compound	symmetry	system	expt.	theory	remark	result
silicon containing 10^18.8 gallium atoms per cm³ as grown in a 10^−0.5 bar hydrogen ambient at 1200 °C	-	-	-	HSE (25% exact exchange in Si, 33% in Ge) defect energies in mass action	-	log10 hole carrier concentration (cm-3) 18.59; log₁₀ solid solubility (cm⁻³) 20.06; chemical potential excess over saturation -0.588 eV
CaLa2S3F2	P4/nmm	-	-	r²SCAN	-	Wulff-shape surface energy Σγ_hkl A$_{hkl}$/ΣA_hkl 0.60 J/m2; percentage of total facet area from the dominant form in the equilibrium morphology 56 %; Wulff shape flatness 1.47; equilibrium crystal shape (ECS) elongation 1; ECS sphericity 0.86; energy of formation for a particle 5 nanometres in size -3.078 eV atom⁻¹
Si with 1 Al, 1 H and 1 extra Si added (charge state +2, configuration 324009)	-	-	-	r²SCAN	-	net change in energy since the start 0.64 eV
ThCu$_{2}$Sb$_{2}$	P-3m1, no. 164	(0001) surface	-	r2SCAN+rVV10	-	surface energy γ 0.43 J/m2
ordered Hg$_{0.5}$Zn$_{0.5}$O	R-3m, no. 166	(01-12) surface	-	DD-RSH-CAM, with the vacuum from r2SCAN+rVV10	-	IP (DD-RSH-CAM) 7.04 eV; electron affinity χ calculated with DD-RSH-CAM 4.03 eV
LaOI	P4/nmm, no. 129	-	optical gap = 4.82 eV (powder, diffuse reflectance edge)	HSE06+D3	-	calculated band gap 4.41 eV
Tl$_{3}$SeBr	Cmcm, no. 63	-	-	r2SCAN+rVV10	-	mean atomic volume 33.5 A^3/atom
K3Sb	P63/mmc	-	volume = 42.02 Å³/atom (diffraction)	r2SCAN+rVV10	-	mean atomic volume 42.0 A^3/atom
Tl$_{3}$ZnF$_{5}$	P1, no. 1	-	-	r²SCAN	-	mean atomic volume 18.8 A^3/atom
MoS2: monolayer MoS2 with 1 C and 1 H added, and 3 S removed, structure 54aade	-	-	-	PBEsol	-	net change in energy since the start 0.09 eV
Ni$_{11}$Bi$_{3}$As$_{10}$	R-3m, no. 166	-	-	r²SCAN	-	total magnetic moment per atom 0.00 Bohr magnetons per atom
BN	P63/mmc	-	electronic permittivity = 4.95 (hexagonal (hBN), in the basal plane, optical measurements)	r²SCAN	-	r2SCAN electronic dielectric constant 3.61
ThN$_{2}$H$_{2}$	P-3m1, no. 164	-	-	r2SCAN+rVV10	-	total magnetic moment per atom 0.00 Bohr magnetons per atom
Cs$_{2}$Ge$_{2}$O$_{3}$	I2$_{1}$3, no. 199	-	-	r²SCAN	-	mean atomic volume 22.8 A^3/atom
zircon-type HoAsO$_{4}$	-	-	-	r²SCAN	4f moments left out	total magnetic moment per atom 0.00 Bohr magnetons per atom
Hf$_{3}$Cu$_{3}$Sn$_{3}$Sb	R3c, no. 161	(10-10) surface	-	r²SCAN	-	surface energy γ 1.24 J/m2